orthorhombic ScPb2NbO6 (space group No. 38) was studied in DFT-HSE06, where its theoretical energy gap equals 3.85 eV. In the lab, ScPb2NbO6 (alloy, Pm-3m) shows a band gap of 3.2 eV (optical absorption edge).

Ta2WRu3 (space group Amm2) was studied in DFT-HSE06, where its electronic DOS in a window of about ±0.2 eV centered on the Fermi energy equals 0.579 states/eV per atom.